Within r2SCAN+rVV10, Pd2Te3 in R-3m is found to have a lattice constant a of 3.992 Å, a lattice constant c of 25.14 Å, a density of 8.554 g/cm³ and a mean distance to the nearest neighbour of 2.705 Å.
C4H12I4N2 in P-1 (pressurized to 3 GPa) was studied in HSE06+D3, where its lattice constant a equals 6.295 Å, its lattice constant b equals 7.112 Å, its lattice constant c equals 7.788 Å, its density equals 3.603 g/cm³, its mean distance to the nearest neighbour equals 1.356 Å and its shortest distance from C to its first shell of neighbours equals 1.084 Å. In experiments on C4H12I4N2 (P-1), a = 6.515, b = 7.495, c = 8.13 Å (single crystal, 295 K, single-crystal X-ray diffraction, on the paper's own axes).
Within DFT (PBEsol), Y2FeC2 in C2/m (-1.5% biaxial strain in the (001) plane) is found to have a lattice constant a of 10.60 Å, a lattice constant b of 4.896 Å, a lattice constant c of 6.668 Å, a density of 5.793 g/cm³, a mean distance to the nearest neighbour of 2.063 Å and a shortest distance from C to its first shell of neighbours of 1.843 Å.
A 2D sheet of ordered GeS0.5Se0.5 was studied in DFT (PBEsol), where its lattice constant a equals 3.848 Å, its lattice constant b equals 4.044 Å, its mean distance to the nearest neighbour equals 2.443 Å and its height between the outermost atoms equals 2.492 Å.
MoTiS2Te2 in P-6m2 was studied in r2SCAN+rVV10, where its lattice constant a equals 3.384 Å, its lattice constant c equals 13.37 Å, its density equals 5.800 g/cm³ and its mean distance to the nearest neighbour equals 2.595 Å.
Within r2SCAN meta-GGA, Co3PO8 in R-3m (pressurized to 20 GPa) is found to have a lattice constant a of 5.318 Å, a lattice constant c of 12.74 Å, a density of 5.359 g/cm³, a mean distance to the nearest neighbour of 1.739 Å and a mean distance from the P site to its 6 nearest neighbours of 1.691 Å.
Within r2SCAN meta-GGA, SnPb2Si13 in P-42m (+1.2% biaxial strain in the (001) plane) is found to have a lattice constant a of 5.732 Å, a lattice constant c of 11.31 Å, a density of 4.013 g/cm³, a mean distance to the nearest neighbour of 2.433 Å, a shortest distance from Pb to its first shell of neighbours of 2.595 Å and a longest distance from Pb to its first shell of neighbours of 2.614 Å.
SnPb4Se2Te3 in Imm2 ((010) in-plane biaxial strain of +4.5%) was studied in HSE06 hybrid DFT, where its lattice constant a equals 4.676 Å, its lattice constant b equals 6.332 Å, its lattice constant c equals 23.46 Å, its density equals 7.115 g/cm³, its mean distance to the nearest neighbour equals 3.065 Å and its shortest distance from Sn to its first shell of neighbours equals 3.083 Å.
Within DFT (PBEsol), AuFeY2 in P4/mmm ((001) in-plane biaxial strain of +0.75%) is found to have a lattice constant a of 3.432 Å, a lattice constant c of 6.937 Å, a density of 8.754 g/cm³, a mean distance to the nearest neighbour of 2.948 Å, a shortest distance from Au to its first shell of neighbours of 3.056 Å and a longest distance from Au to its first shell of neighbours of 3.468 Å.
Ni4TiHf2Ge4 in Immm was studied in r2SCAN meta-GGA, where its lattice constant a equals 3.879 Å, its lattice constant b equals 6.413 Å, its lattice constant c equals 12.73 Å, its density equals 9.753 g/cm³ and its mean distance to the nearest neighbour equals 2.458 Å.
BiCoRbCl6 in P312 (FM state) was studied in r2SCAN meta-GGA, where its lattice constant a equals 6.730 Å, its lattice constant c equals 7.214 Å, its density equals 3.322 g/cm³ and its mean distance to the nearest neighbour equals 2.572 Å.
Within r2SCAN meta-GGA, MoSiC2 in P-4m2 (at 7.5 GPa) is found to have a lattice constant a of 3.091 Å, a lattice constant c of 4.762 Å, a density of 5.405 g/cm³, a mean distance to the nearest neighbour of 1.917 Å, a shortest distance from C to its first shell of neighbours of 1.881 Å and a longest distance from C to its first shell of neighbours of 2.025 Å.